eta-AuSn4 [Ccce], (010) biaxial strain, ε = +1.6% by DFT-PBEsol => DOS within ~0.2 eV of EF 0.450 states/eV per atom, E(ε) − E(0) 2.736 meV atom⁻¹, direction-averaged in-plane stress σip (positive for tension) 1.111 GPa
Sc3NiCu2 [P4/mmm] by DFT (r2SCAN) => ρ0λ along c 12.65 10⁻¹⁶ Ω m²
Co2Fe [C2/c] by PET-OMat-S (machine-learned potential) => volume per atom 11.1 Å³ per atom
Zr3SSe5 [P31m] by r²SCAN+D3(BJ) => volume per atom 25.1 Å³ per atom
RbPS2 [Cc] by DFT (r2SCAN) (remark: doubtful) => hole conductivity effective mass (directional harmonic mean) 1.528 m_e
MgHgS2 [I41/amd] by AM05 => enthalpy of formation -0.64 eV/atom
PbSc2HfO6 [R3] by optB88-vdW => calculated min. direct gap 3.195 eV
MgCN2 [P6_3/mmc], shear strain of +6.75% between the [1-100] and [0001] directions by DFT (LDA) => one-third of the trace of the high-frequency dielectric tensor 3.389, directionally averaged long-wavelength refractive index 1.841
Ga5N3As2 [R3m] by r²SCAN+SOC (remark: doubtful: it includes the strain energy of another functional's geometry) => enthalpy of formation -0.21 eV/atom
Nb4Ta3Mo2 [P-3m1], lattice fixed to that of Nb4W3Mo2 by DFT (r2SCAN) (remark: without LO-TO splitting) => highest-frequency Γ mode without LO–TO splitting 233 1/cm
Sc2ZrN3 [Immm] by hybrid DFT (HSE06) => DOS within ~0.2 eV of EF 0.162 states/eV per atom, modulus of rigidity (Hill average) 182.3 GPa, Hill-averaged Young's modulus 435.2 GPa, Poisson's ratio (Hill) 0.194, isotropic aggregate VP 9.435 km s⁻¹, transverse elastic wave velocity in the polycrystal 5.816 km s⁻¹
HfPbO4 [P-42_1m] by DFT (r2SCAN) => calculated min. direct gap 1.458 eV
RbAgSnCl6 [P312], lattice fixed to that of CsAgSnCl6 by DFT (LDA) (remark: without LO-TO splitting) => highest-frequency Γ mode without LO–TO splitting 280 1/cm
YScS4 [P-1] by hybrid DFT (HSE06) => calculated band gap 2.60 eV
MgZnGeS4 [I-4], uniaxial strain ε = -1.2% along [110] by r²SCAN+SOC => E(ε) − E(0) 0.678 meV atom⁻¹, uniaxial stress (tension positive) -0.836 GPa
SrPdZn2In [Imm2] by HSEsol => volume per atom 21.5 Å³ per atom
MgHfIrIn [F-43m] by hybrid DFT (HSE06) => volume per atom 17.6 Å³ per atom
LuScN2 [P3m1] by DFT-PBEsol => volume per atom 12.1 Å³ per atom
Rh4Zn3Al [I4/mmm] by optPBE-vdW => DOS within ~0.2 eV of EF 0.431 states/eV per atom
LiLa2NbO6 [R3] by optB86b-vdW (remark: doubtful: it includes the strain energy of another functional's geometry) => enthalpy of formation -3.23 eV/atom
BaGa3Al [I4mm] by DFT (LDA) => enthalpy of formation -0.49 eV/atom
O1-NiO2 by PET-MAD-S 1.6+D3(BJ) (machine-learned potential) => volume per atom 10.0 Å³ per atom
B2 MgSc by r²SCAN-L => volume per atom 22.8 Å³ per atom
Ga3SeS [P2/m] by DFT (LDA) => DOS within ~0.2 eV of EF 0.271 states/eV per atom
Er2BiTe [R-3m] by hybrid DFT (HSE06) => magnetic moment per atom 1.51 Bohr magnetons per atom
Sr2Nb2O7 [Cmc21] by hybrid DFT (HSE06) => softest optical mode frequency at q = 0 (negative if unstable) 48.86 1/cm
Mg5Y [P2/m] by hybrid DFT (HSE06) => volume per atom 24.6 Å³ per atom
Cd4BrCl7 [Pm] by r²SCAN+D3(BJ) => frequency of the highest optical mode at Γ in the computed cell 239.3 1/cm, CdBr2–CdCl2 mixing energy (R-3m endmembers as reference) 1.853 meV atom⁻¹
orthorhombic SiS2, uniaxial strain ε = -3% along [100] by HSE06+D3 (remark: without LO-TO splitting) => highest-frequency Γ mode without LO–TO splitting 637 1/cm [experimental value: unstrained SiS2 (bulk chain structure of edge-sharing tetrahedra, Ibam): highest zone-centre phonon 630 cm⁻¹ (Raman)]
Sr2LiSi [Amm2], lattice fixed to that of Sr2CuSi by DFT (r2SCAN) => resistivity ρ at 300 K 106.6 μΩ·cm
Ba2IrZnN [P4/mmm], uniaxial strain ε = +2% along [110] by r²SCAN+SOC => calculated band gap 0.00 eV
PbZn3TeSe3 [Pm] by PET-MAD-S 1.6 (machine-learned potential) => modulus of rigidity (Hill average) 15.00 GPa, Hill-averaged Young's modulus 40.11 GPa, Poisson's ratio (Hill) 0.337, isotropic aggregate VP 3.210 km s⁻¹, transverse elastic wave velocity in the polycrystal 1.592 km s⁻¹, ΘD (elastic) 177.5 K